Calculated properties

DFT (PBEsol) gives MgZn₄Te₄Se (I-4) an ε(0) of 10.7.
PBEsol+D3(BJ) predicts that Mg2Zn2S3Te (R3m) (+1.5% biaxial strain in the (0001) plane, other dimensions held) has an E(ε) − E(0) of 4.068 meV atom⁻¹ and a mean in-plane stress (negative in compression) of 1.981 GPa.
MACE-MPA-0 (machine-learned potential) predicts that CoZnSi (P2₁/m) (remark: without LO-TO splitting) has a highest-frequency Γ mode without LO–TO splitting of 408 cm⁻¹.
DFT (PBEsol) gives RbBa₂TlI₆ (R3) (remark: doubtful) an average electron effective mass of 1.24 m_0.
DFT (r2SCAN) predicts that Y₂PtGa (Amm2) has a density of states N(E) averaged over approximately EF ± 0.4 eV of 0.704 states/eV per atom and a highest Γ-point phonon frequency of the simulation cell of 194.9 cm⁻¹.
PET-OMAD-S (machine-learned potential) predicts that HfNbTi₂N₄ (I4/mmm) has a formation energy per atom of -1.75 eV atom⁻¹.
DFT (r2SCAN) gives MgCu₄Te₂Se₃ (P1) (remark: doubtful: it includes the strain energy of another functional's geometry) a formation energy per atom of -0.31 eV atom⁻¹.
PBEsol+D3(BJ)-ATM predicts that YNbO₄ (F-43m) has a formation energy per atom of -2.85 eV atom⁻¹.
MACE-MPA-0 (machine-learned potential) gives Li₂LaGaO₄ (I-42m) (constrained to the Li₂LaAlO₄ lattice) a lowest zone-centre optic mode frequency (negative when imaginary) of 152.4 cm⁻¹.
r2SCAN+D3(BJ)-ATM predicts that RbLi2YCl6 (R-3) (at 6 GPa) has an atomic volume of 23.2 Å3/atom.
DFT (PBEsol) predicts that AuCu (Pmma) has an atomic volume of 14.2 Å3/atom. When AuCu (P4/mmm) is measured, the volume is 14.39 Å³/atom (diffraction).
HISS+SOC gives WO₃ (Pm-3m) (shear strain of +4.5% between the [001] and [110] directions) (remark: without LO-TO splitting) a highest-frequency Γ mode without LO–TO splitting of 631 cm⁻¹.
DFT (r2SCAN) predicts that NaBaAgSnS₄ (I-4) has an average high-frequency dielectric constant of 5.074 and a direction-averaged n(0) of 2.252.
DFT (PBEsol) predicts that ScCuSSe (C2/m) (remark: doubtful) has an average high-frequency dielectric constant of 11.65 and a direction-averaged n(0) of 3.414.
MACE-MPA-0 (machine-learned potential) predicts that BaLaPt₂Zn₂ (P-3m1) (remark: without LO-TO splitting) has a highest-frequency Γ mode without LO–TO splitting of 166 cm⁻¹.
PET-OMat-S (machine-learned potential) predicts that Cs2MgPbTe4 (I-42m) has a second-order elastic constant C44 of 2.24 GPa, a Poisson's ratio νH in the Hill approximation of 0.331, a speed of sound (longitudinal, polycrystalline) of 1.977 km s⁻¹, a transverse sound velocity vt of the polycrystalline aggregate of 0.995 km s⁻¹ and a Debye temperature derived from elastic moduli of 95.52 K.